Simulation summary

B32 NaIn was studied in DFT (r2SCAN), where its calculated band gap equals 0.00 eV. MgCoSi2 (space group Cmcm, orthorhombic) was studied in DFT (r2SCAN), where its formation energy equals -0.22 eV per atom. MgZn2O3 (space group Cmc2_1, orthorhombic) was studied in hybrid DFT (HSE06), where its net magnetic moment equals 0.00 μB per atom. Within DFT (r2SCAN), the (411) surface of CrPd8 (space group I4/mmm, tetragonal) is found to have a surface energy of 1.71 J/m². The (11-1) surface of Cd2AsCl2 (space group P2_1/c, monoclinic) was studied in band alignment (HSE06, as a correction to r2SCAN+rVV10), where its limiting margin for splitting neutral water by HSE06 at the most stable face equals 0.13 eV. Within r2SCAN+rVV10, In16Nb15MoO48 (space group P1, triclinic) is found to have a formation energy of -2.27 eV per atom. Within r2SCAN+rVV10, LiCa3Sn3 (space group C2/m, monoclinic) is found to have a calculated band gap of 0.00 eV. Within the study of a defect (r2SCAN, along one configuration coordinate), Ir(Cu) in Cu3In2GaSe6 (space group C2, monoclinic) is found to have a width of the defect's emission band at half its height, at 300 K of 0.28 eV and a defect's Huang-Rhys factor of 24.4. Sr2Zn5Ga3 (space group P4mm, tetragonal) was studied in r2SCAN, Reuss's bound at 300 K, where its Reuss bulk modulus at 300 K by r2SCAN equals 55.0 GPa. SrAl2SiO3N2 (space group P2_12_12_1, orthorhombic) was studied in DFT (r2SCAN) (remark: without LO-TO splitting), where its highest zone-center phonon frequency equals 1007 cm⁻¹. Within DFT (r2SCAN), the (103) surface of ZrCuSiP (space group P4/nmm, tetragonal) is found to have a work function of 4.21 eV. Within DFT (r2SCAN), the (111) surface of Cu2BeSnS4 (space group I-42m, tetragonal) (remark: may be polar) is found to have a surface energy of 0.54 J/m². Within DFT (r2SCAN), the (112) surface of BaPtGaSn2 (space group I4mm, tetragonal) is found to have an adsorption energy of whole H2O in r2SCAN of -0.59 eV. Within DFT (r2SCAN), beta-Sn2P2O7 (space group P-1) is found to have a net magnetic moment of 0.00 μB per atom. Within r2SCAN+rVV10, In4(P2S6)3 (space group P2_1/c, monoclinic) is found to have a volume of 22.5 Å³ per atom. Experimentally, In4(P2S6)3 (P21/c) has a volume of 22.39 Å³/atom (diffraction). Within DFT (r2SCAN), Cu2MgSnS4 (space group I-42m) is found to have a binding energy of a hydrogen-like donor of 24.2 meV, an orbital radius of a hydrogen-like donor of 29.7 Å and a static permittivity that screens a point charge of 10.0.